DFT results

DFT-PBEsol run on HfTiO4 (space group I41/a) finished: energy of formation = -3.40 eV per atom [expt.: HfTiO4 (orthorhombic alpha-PbO2 type, disordered, Pbcn): formation enthalpy = -2034 kJ/mol, or -3.513 eV/atom (powder, 298 K, oxide-melt solution calorimetry with tabulated oxide enthalpies)]